1. CoIn2Cu2 (Fmmm): MACE-MPA-0 (machine-learned potential) volume 16.5 Å³ per atom
2. Sr3InO (P63/mmc): PBEsol volume 28.2 Å³ per atom
3. Cs4Sn2Br3ClI4 (C2/m, #12): PET-OMAD-S+D3(BJ) (machine-learned potential) volume 41.2 Å³ per atom
4. Al6N4AsP (Cm, #8): HSE06 volume 13.1 Å³ per atom
5. RbSc5Te8 (C2/m, #12): PBEsol volume 30.4 Å³ per atom
6. Ca2In2Bi3 (C2/m, #12): r²SCAN volume 33.7 Å³ per atom
7. Zn2Cd3SeTe4 (P1, #1): Stillinger-Weber (force field) volume 30.3 Å³ per atom
8. Y3CoTe (P21/m, #11): PET-OMat-S (machine-learned potential) volume 25.9 Å³ per atom
9. Pd5Ni (R32, #155): MEAM (force field) volume 14.3 Å³ per atom
10. TaNb2 (Cmmm, #65): r2SCAN+SOC volume 18.0 Å³ per atom
11. La3Ni2N3SbP (Cmcm, #63): PBEsol volume 16.6 Å³ per atom
12. ordered Mg0.25Zn0.75O (P21/m, #11): rigid-ion Morse (force field) volume 9.2 Å³ per atom
13. FeCoPd2Ni5 (Cm): PET-OMat-S (machine-learned potential) volume 12.0 Å³ per atom
14. ZnSiO3 (Pnma, #62): SevenNet-l3i5 (machine-learned potential) volume 8.6 Å³ per atom; vs lab value: ZnSiO3 (C2/c): volume = 11.05 Å³/atom (diffraction)
15. Cd3HgSe3S (Amm2, #38): PBEsol volume 27.5 Å³ per atom
16. Mn4Co3Ni (I4/mmm, #139): PBEsol volume 11.3 Å³ per atom